First-principles data

Calculations on double perovskite strontium aluminum tantalate (#225) with PBE yield a mean clamped-ion dielectric constant of 4.340, an isotropically averaged refractive index n(λ → ∞) of 2.083, an extraordinary minus ordinary refractive index of 0.000 and a min. optical phonon freq. at Γ (imag. as negative) of -35.53 cm^-1.
Calculations on Nb2Cd3P4 (#215) with MACE-MPA-0 (machine-learned potential) yield an E_f of -0.08 eV per atom.
Calculations on a nanosheet of ordered MoS0.5Se1.5 (-1% uniaxial strain in its plane, at right angles to a shortest lattice vector) with PBE yield a theoretical E_g^dir of 1.497 eV.
With HSE06@PBE, we obtain for R-niobia (+1% uniaxial strain along [010]) a theoretical E_g^dir of 4.862 eV. Experiment gives unstrained Nb2O5 (orthorhombic, Pbam) a band gap of 3.5 eV.
Calculations on Nb2VRe (#10) with MACE-MPA-0 (machine-learned potential) yield an E_f of -0.12 eV per atom.
Calculations on TiTaSiGe (#47) with PET-OMat-S (machine-learned potential) (remark: without LO-TO splitting) yield a top zone-centre optical mode of 354 cm^-1.
With GFN1-xTB (tight binding), we obtain for ordered Si0.625Ge0.375 (#215) (-1.2% biaxial strain in the (111) plane) a strain-induced change in total energy of 3.466 meV per atom and an average in-plane stress (σ_xx + σ_yy)/2 (tensile > 0) of -2.059 GPa.
Calculations on IrCu3Al8 (#21) (+3% biaxial strain in the (010) plane) with PET-OMAD-S (machine-learned potential) yield a strain-induced change in total energy of 11.29 meV per atom and an average in-plane stress (σ_xx + σ_yy)/2 (tensile > 0) of 3.890 GPa.
Calculations on GaBP2 (#156) (+2% uniaxial strain along [0001], other dimensions held) with PBE yield a strain-induced change in total energy of 5.523 meV per atom and a σ (uniaxial, tension positive) of 5.463 GPa.
With SevenNet-l3i5 (machine-learned potential), we obtain for ordered NiGe0.125Si0.875 (#146) an E_f of -0.40 eV per atom.
Calculations on MoReS4 (P-6m2) with rev-vdW-DF2 yield an average DOS within approximately ±0.2 eV of the Fermi level of 0.569 states/eV per atom, a spin polarisation of the electronic states near the Fermi level of 11.70 % and a max. atomic spin moment m_s of 0.315 μ_B.
With PBE, we obtain for Zr3Ti2N5 (C2/m) (-3% biaxial strain in the (100) plane) a theoretical band-gap energy of 0.00 eV.
With PET-OMat-S+D3(BJ) (machine-learned potential), we obtain for ilmenite-type magnesium metastannate (at 3 GPa) a mean atomic volume of 11.2 Å^3/atom.
Calculations on Bi2O2Se (I4/mmm) with PBE yield a lattice constant a of 3.927 Å, a unit-cell edge length c of 12.41 Å, a density of 9.183 g/cm³ and a mean distance to the closest neighbouring atom of 2.538 Å. In the lab, it shows a = 3.891, c = 12.213 Å (diffraction).
Calculations on ZrVSi2 (Pmn21) with PET-OMat-S (machine-learned potential) (remark: without LO-TO splitting) yield a top zone-centre optical mode of 423 cm^-1.
Calculations on WSiO4 (#119) with MACE-MPA-0 (machine-learned potential) yield a min. optical phonon freq. at Γ (imag. as negative) of -36.51 cm^-1.
With PBE, we obtain for Ag2CuSn (Pm) a lattice constant a of 5.164 Å, a lattice constant b of 4.670 Å, a unit-cell edge length c of 5.942 Å, a density of 9.225 g/cm³, a mean distance to the closest neighbouring atom of 2.850 Å and a β (conventional cell) of 90.26 °.
With PET-OMAD-S (machine-learned potential), we obtain for Nb3Mo3PtAl (R3) (-2% uniaxial strain along [0001]) a strain-induced change in total energy of 4.324 meV per atom and a σ (uniaxial, tension positive) of -4.377 GPa.
Calculations on MgZnO2 (P3m1) (P3m1 order with 50% unlike pairs) with HSE06@PBE yield a theoretical band-gap energy of 3.47 eV. Experiment gives Mg0.5Zn0.5O (alloy) a band gap of 4.5 eV (film, metastable solid solution).
Calculations on Zr3Mn8Si (#156) (spins ferromagnetic) with PBEsol yield a lattice constant a of 4.777 Å, a unit-cell edge length c of 7.930 Å, a density of 7.855 g/cm³ and a mean distance to the closest neighbouring atom of 2.474 Å.
With GW (G0W0@LDA), we obtain for PbBr2 (Cmce) (+1% biaxial strain in the (001) plane, other dimensions held) a theoretical E_g^dir of 3.885 eV. In experiments on unstrained PbBr2 (Pnma), the band gap is 4.23 eV (from exciton spectrum).
With r²SCAN, we obtain for MoBiI (#187) an average DOS within approximately ±0.2 eV of the Fermi level of 1.103 states/eV per atom.
With PBEsol, we obtain for ScGaO3 (#12) a ⟨d_NN⟩ (Sc site, 7-fold coordination) of 2.260 Å.
Calculations on Co2GaSn (#123) (at 3 GPa) with SevenNet-l3i5 (machine-learned potential) (remark: doubtful: it relaxed to a cell whose proportions differ from the given one's by over 8%) yield a mean atomic volume of 13.5 Å^3/atom.
Calculations on gallium monosulfide (#166) with vdW-DF-cx yield a mean atomic volume of 22.0 Å^3/atom. Experimentally, GaS (P63/mmc) has a volume of 21.57 Å³/atom (diffraction).
Calculations on iron triantimonide skutterudite (-2.4% uniaxial strain along [111], other dimensions held) with PBE yield an average DOS within approximately ±0.4 eV of the Fermi level of 0.731 states/eV per atom, a spin polarisation of the electronic states near the Fermi level of -65.67 %, a max. atomic spin moment m_s of 0.973 μ_B, a strain-induced change in total energy of 5.698 meV per atom and a σ (uniaxial, tension positive) of -3.157 GPa.
With PBE, we obtain for K2NiF4-type La2CoO4 a density of 7.096 g/cm³, a mean distance to the closest neighbouring atom of 2.150 Å, a lattice constant a of 3.823 Å, a unit-cell edge length c of 12.83 Å and a ⟨d_NN⟩ (La site, 9-fold coordination) of 2.642 Å.
With r²SCAN, we obtain for Ag2In (#8) (+1.2% biaxial strain in the (001) plane) a distance from In to its farthest first-shell neighbor of 3.190 Å and a perpendicular strain ε_⊥ along the (001) normal of -1.190 %.
With MACE-MPA-0 (machine-learned potential), we obtain for Na4PtO4 (#87) a min. optical phonon freq. at Γ (imag. as negative) of 115.4 cm^-1.
With PBE, we obtain for HfTaNb2Si4 (#47) (at 20 GPa) a theoretical band-gap energy of 0.00 eV.
With PBE, we obtain for Fe6Co5Ni (Cmmm) (-1% biaxial strain in the (100) plane) an average DOS within approximately ±0.4 eV of the Fermi level of 0.860 states/eV per atom, a spin polarisation of the electronic states near the Fermi level of -65.18 %, a max. atomic spin moment m_s of 2.768 μ_B, a strain-induced change in total energy of 1.470 meV per atom and an average in-plane stress (σ_xx + σ_yy)/2 (tensile > 0) of -1.768 GPa.
With LDA, we obtain for YTiO3 (#221) a mean atomic volume of 11.0 Å^3/atom. When YTiO3 (Pnma) is measured, the volume is 11.55 Å³/atom (293 K, diffraction).